r2SCAN+rVV10 predicts that monoclinic GaAl$_2$As$_3$ (Cc) has a V/N of 22.7 Å3/atom.

r2SCANh gives Ca24Sn4O31S (P4mm) a V/N of 14.6 Å3/atom.

r2SCAN+rVV10 predicts that cubic Rh$_4$In$_3$Bi (Im$\bar{3}$m) has a V/N of 17.1 Å3/atom.

r2SCAN+rVV10 predicts that tetragonal CsAlTa$_4$Te$_4$ (P4/m) has a V/N of 29.8 Å3/atom.

r2SCAN+rVV10 predicts that Sr7Al2Se9 (P312) has a V/N of 30.8 Å3/atom.

r²SCAN gives monoclinic K$_2$Sb$_4$O$_{11}$ (C2/m) a V/N of 15.6 Å3/atom.

HSE06+D3 predicts that monoclinic In(NO$_3$)(OH)F (C2/m) has a V/N of 13.7 Å3/atom.

r²SCAN gives Li4Sr3Si2N6 (Cm) a V/N of 13.1 Å3/atom.

r²SCAN predicts that AgGaSi3H2Br2Cl (P-1) has a V/N of 22.1 Å3/atom.

r2SCAN+rVV10 predicts that orthorhombic Ca$_3$SnSe$_4$ (Cmmm) has a V/N of 26.4 Å3/atom.

GGA-PBEsol gives trigonal LaWCoNiSi$_2$ (P3m1) a V/N of 16.0 Å3/atom.

r²SCAN predicts that In2Ta3S6 (P321) has a V/N of 22.5 Å3/atom.

r²SCAN predicts that orthorhombic NbGeSb (Pnma) has a V/N of 19.2 Å3/atom.

HSE06 predicts that monoclinic Ca$_4$TeO$_7$ (P2$_1$) has a V/N of 13.6 Å3/atom.

r²SCAN predicts that triclinic Sr$_5$GdYAl(BNO$_2$)(BO$_3$)$_5$ (P1) has a V/N of 12.0 Å3/atom.

r2SCAN+U predicts that GeVO4 (I41md) has a V/N of 9.6 Å3/atom.

r2SCAN+rVV10 predicts that triclinic AgHgCd$_2$InTeS$_4$ (P1) has a V/N of 26.4 Å3/atom.

r²SCAN predicts that monoclinic Cs$_2$BaSiO$_4$ (P2$_1$/c) has a V/N of 20.5 Å3/atom.

r²SCAN gives ε-Bi$_2$O$_3$ a V/N of 18.2 Å3/atom. Experimentally, Bi2O3 (Pccn) has a volume of 17.62 Å³/atom (293 K, diffraction).

r²SCAN predicts that orthorhombic PbTa$_2$S$_4$ (Pmc2$_1$) has a V/N of 21.1 Å3/atom.

r²SCAN gives trigonal Ni$_3$Ga$_2$Ge (P$\bar{3}$m1) a V/N of 12.1 Å3/atom.

r²SCAN gives SrLa2O4 (Pnma) a V/N of 16.7 Å3/atom.

r²SCAN predicts that monoclinic KAu$_3$Pb$_6$ (P2$_1$/m) has a V/N of 28.1 Å3/atom.

r²SCAN predicts that orthorhombic Ba$_3$Y$_2$O$_6$ (Cmce) has a V/N of 18.8 Å3/atom.

HSE06 gives SrAcAlTiO6 (R3m) a V/N of 11.6 Å3/atom.

r²SCAN predicts that cubic Hf$_8$C$_3$N$_5$ (Im$\bar{3}$m) (spin polarisation off) has a V/N of 11.9 Å3/atom.

r²SCAN predicts that monoclinic Fe$_4$Ni$_5$ (C2/m) has a V/N of 11.2 Å3/atom.

r²SCAN gives trigonal Ag$_2$HfO$_3$ (P31m) a V/N of 15.2 Å3/atom.

r2SCAN+rVV10 predicts that orthorhombic Mg$_2$Zn$_{16}$P$_6$Se$_9$ (F222) has a V/N of 20.6 Å3/atom.

r²SCAN predicts that orthorhombic Li$_2$ScMg$_{15}$Ge$_9$ (F222) has a V/N of 21.4 Å3/atom.

r²SCAN predicts that RbBaHf6N9 (P312) has a V/N of 14.9 Å3/atom.

r2SCAN+rVV10 predicts that monoclinic CsSc$_{13}$In$_{12}$Hf$_5$Se$_{36}$ (P2/m) has a V/N of 27.5 Å3/atom.